Crystal; Symmetry; System; Functional; Volume [Å³/atom]; observed
MgLaCu; P4/nmm; -; PBEsol; 23; -
CaVZnF6; P312; -; HSE06; 13; -
carbon dioxide (CO2); C2; (001) plane strained biaxially by -1%; optB88-vdW; 9; unstrained CO2 (Pa-3): volume 14.82 Å³/atom (150 K, diffraction)
AuAlSe2; R-3m; -; r2SCAN; 23; -